Calculated properties

formula & space group & case & lab value & functional & remark & net spin moment [μB/atom] \\
\hline
LuVO$_{3}$ & Pm-3m, no. 221 & - & - & PBEsol+U & doubtful & 0.10 \\
Sc$_{2}$NiZn & P6$_{3}$cm, no. 185 & - & - & DFT (PBE) & - & 0.00 \\
TlCuMnN2 & P-4m2 & - & - & BLYP & - & 0.54 \\
FeCoNi$_{2}$ & Cmmm, no. 65 & lattice parameters set to FeCoPt$_{2}$ values & - & DFT (PBE) & - & 1.54 \\
CdMnTi2O6 & R3 & - & - & DFT-LDA & - & 0.50 \\
FeNi3 & Pmmm & - & FeNi3 (Cu3Au type, Pm-3m): saturation moment per atom 1.2 μB (0 K, ordered state) & DFT-LDA & - & 1.06 \\
Fe$_{2}$AlB$_{2}$ MAB phase & - & - & saturation moment per atom 0.5 μB (orthorhombic AlFe2B2 type, powder, SQUID magnetometry) & DFT (PBEsol) & - & 0.51 \\
RuFe$_{3}$Sn$_{4}$ & R3, no. 146 & - & - & DFT (PBE) & - & 0.63 \\
Fe$_{3}$AsO$_{7}$ & R3m, no. 160 & - & - & DFT (PBE) & - & 1.36 \\
InMn2AlSn2 & P4mm & spins alternating (001) planes & - & DFT (PBE) & - & 0.00 \\
Ti$_{11}$VO$_{24}$ & Pmm2, no. 25 & - & - & DFT (PBE) & - & 0.03 \\
VTe2 & - & sheet, on the lattice of MoTe2 & - & DFT (PBEsol) & - & 0.30 \\
Mn$_{9}$InGa$_{2}$ & P-62m, no. 189 & (0001)-plane biaxial strain: +1% & - & DFT-LDA & - & 0.26 \\
fcc Fe & Fm-3m, no. 225 & - & Fe (fcc, Fm-3m): saturation moment per atom 2.5 μB (film, metastable fcc, epitaxial, high-spin, lattice constant 3.65 A) & DFT (PBE) & - & 1.07 \\
Fe$_{2}$Co$_{2}$PtNi & P4mm, no. 99 & (001)-plane biaxial strain: +2.4% & - & DFT (PBEsol) & - & 1.66 \\
Mn$_{2}$CuAuIn$_{8}$ & P422, no. 89 & +2% [110] uniaxial strain & - & DFT (PBEsol) & - & 0.02 \\
cubic double perovskite Sr$_{2}$MnMoO$_{6}$ & - & - & - & LAK & - & 0.42 \\
Ba3CoRhO6 & C2/c & - & - & PBE+U & - & 0.18 \\
Ba$_{4}$SrV$_{5}$O$_{14}$ & P-3m1, no. 164 & - & - & PBE+U & - & 0.21 \\
VSn2Se6 & P-3m1 & +2.25% shear strain between [11-20] and [0001] & - & DFT-LDA & - & 0.13 \\
PbMnCl$_{2}$I$_{2}$ & - & freestanding sheet & - & DFT (PBEsol) & - & 0.83 \\
LaFe3Si2 & P6/mmm & - & - & DFT (PBE) & not the ground state & 0.57 \\
FeCoPtNi & Pmmm & -1.2% biaxial strain in the (010) plane & unstrained FeCoPtNi (alloy, Fm-3m): saturation moment per atom 1.452 μB (50 K, isothermal magnetization) & DFT (PBEsol) & - & 1.38 \\
KNaNiF4 & I4mm & -1% uniaxial strain along [110] & - & PW91 & - & 0.29 \\